Calculated properties

Crystal, Space group, System, Theory, Result, experiment
trigonal NbSn2S4Se2, P3m1, -, BEEF-vdW, "near-Fermi-level density of states (DOS, window half-width ≈ 0.2 eV) 0.371 states/eV per atom", -
rhombohedral TiNb2Ru4Al, R-3m, -2% biaxial strain in the (0001) plane, DFT (PBEsol), "near-Fermi-level density of states (DOS, window half-width ≈ 0.2 eV) 0.350 states/eV per atom; E_strained − E_unstrained 15.46 meV atom⁻¹; direction-averaged in-plane stress σip (positive for tension) -8.776 GPa", -
monoclinic HFeOSe, Pm, -2% biaxial strain in the (010) plane, DFT (r2SCAN), "near-Fermi-level density of states (DOS, window half-width ≈ 0.2 eV) 0.196 states/eV per atom; largest local magnetic moment (spin contribution) 3.834 μB; E_strained − E_unstrained 2.806 meV atom⁻¹; direction-averaged in-plane stress σip (positive for tension) -1.478 GPa", -
tetragonal Nb4VC4, I4/m, on the lattice of Nb4ZrC4, DFT (r2SCAN), "near-Fermi-level density of states (DOS, window half-width ≈ 0.2 eV) 0.353 states/eV per atom; spin polarisation of the electronic states near the Fermi level 13.21 %; largest local magnetic moment (spin contribution) 1.614 μB", -
rhombohedral ZrWCSi, R3m, -, DFT (LDA), "near-Fermi-level density of states (DOS, window half-width ≈ 0.2 eV) 0.321 states/eV per atom; average vF 3.185 10⁵ m/s", -
cubic SrVO3, Pm-3m, -, hybrid DFT (HSE06), "near-Fermi-level density of states (DOS, window half-width ≈ 0.2 eV) 0.202 states/eV per atom; spin polarisation of the electronic states near the Fermi level 100 %; largest local magnetic moment (spin contribution) 0.917 μB", -
orthorhombic Mg3Y2Co2, Cmmm, +3.6% shear strain between [100] and [010], hybrid DFT (HSE06), "near-Fermi-level density of states (DOS, window half-width ≈ 0.2 eV) 0.339 states/eV per atom; E_strained − E_unstrained 3.036 meV atom⁻¹; shear stress τ 1.144 GPa", -
Ta6AlGaP, P-6, on the lattice of Zr6AlGaP, HSEsol, "near-Fermi-level density of states (DOS, window half-width ≈ 0.2 eV) 0.448 states/eV per atom", -
L12 Mn3Ge, -, -, DFT (LDA), "near-Fermi-level density of states (DOS, window half-width ≈ 0.2 eV) 1.644 states/eV per atom; average vF 1.309 10⁵ m/s; spin polarisation of the electronic states near the Fermi level -13.84 %; largest local magnetic moment (spin contribution) 2.094 μB", "ordered moment 0.87 μB (powder, for Mn, saturation magnetisation per Mn)"
monoclinic MnFe2PtNi2, C2/m, -, DFT (LDA), "near-Fermi-level density of states (DOS, window half-width ≈ 0.2 eV) 1.233 states/eV per atom; spin polarisation of the electronic states near the Fermi level 23.54 %; largest local magnetic moment (spin contribution) 2.722 μB", -
MgSiB4, P6/mmm, -, r2SCAN+D3(BJ), "near-Fermi-level density of states (DOS, window half-width ≈ 0.2 eV) 0.143 states/eV per atom", -
tetragonal Y2CoNi4Si3, P-4m2, -, LDA (VWN), "near-Fermi-level density of states (DOS, window half-width ≈ 0.2 eV) 0.863 states/eV per atom; spin polarisation of the electronic states near the Fermi level -21.53 %; largest local magnetic moment (spin contribution) 1.390 μB", -
tetragonal ordered BaAu3Si0.5Ge0.5, P4mm, -, SCAN, "near-Fermi-level density of states (DOS, window half-width ≈ 0.2 eV) 0.456 states/eV per atom", -
tetragonal Hf4ZrC4, I4/m, -, N12, "near-Fermi-level density of states (DOS, window half-width ≈ 0.2 eV) 0.248 states/eV per atom", -
orthorhombic Pd3Cu3Au2, Cmmm, -1% biaxial strain in the (001) plane, DFT (PBEsol), "near-Fermi-level density of states (DOS, window half-width ≈ 0.2 eV) 0.459 states/eV per atom; E_strained − E_unstrained 1.532 meV atom⁻¹; direction-averaged in-plane stress σip (positive for tension) -1.825 GPa", -
rhombohedral Pd2CuSn4, R-3m, +2% biaxial strain in the (11-20) plane, DFT (PBEsol), "near-Fermi-level density of states (DOS, window half-width ≈ 0.2 eV) 0.382 states/eV per atom; E_strained − E_unstrained 5.579 meV atom⁻¹; direction-averaged in-plane stress σip (positive for tension) 2.057 GPa", -